At the r2SCAN level, orthorhombic Ga2InP3 in Cmc21, No. 36 (-1.2% biaxial strain in the (100) plane) shows a mean atomic volume of 22 Å³ per atom. According to LDA, rhombohedral AlB4P3As2 in R3m, No. 160 (at 1.5 GPa) has a mean atomic volume of 14 Å³ per atom. At the B3LYP+SOC level, tetragonal AlGaBeSe4 in I-4, No. 82 (-1.6% biaxial strain in the (001) plane) shows a mean atomic volume of 23 Å³ per atom. In the lab, unstrained SiO2 (C2221) shows a volume of 15.08 Å³/atom (diffraction). At the PET-OMat-S (machine-learned potential) level, orthorhombic tridymite (silica) in C2221, No. 20 (+1% biaxial strain in the (001) plane) shows a mean atomic volume of 16 Å³ per atom. At the PBEsol level, tetragonal GaIn4P4As in I-4m2, No. 119 (at 2 GPa) shows a mean atomic volume of 24 Å³ per atom. At the BEEF-vdW level, tetragonal beryllium sulfide (BeS) in P42/mnm, No. 136 shows a mean atomic volume of 15 Å³ per atom. According to LDA, trigonal Ga2InPSb2 in P3m1, No. 156 has a mean atomic volume of 27 Å³ per atom. At the r2SCAN level, Zn2GeSiAs4 in I-4 shows a mean atomic volume of 22 Å³ per atom.